DFT results

At the DFT-r2SCAN level, trigonal Te (space group P3121) shows a bulk modulus B of 17 GPa. In experiments on Te (P3121), the bulk modulus is 23 GPa (298 K).
At the PBE+D3(BJ) level, a two-dimensional crystal of As2Te3 shows an E_vac − E_CBM of 4.2 eV.
At the DFT-PBE level, fluorite-type H2La (space group Fm-3m, No. 225) shows a V/N of 15 Å3/atom. Measurements on H2La (Fm-3m) find a volume of 15.09 Å³/atom (diffraction).
At the GFN1-xTB (tight binding) level, Ag (space group P6/mmm, No. 191) (remark: without LO-TO splitting) shows a highest Γ-point phonon frequency of 171 cm^-1.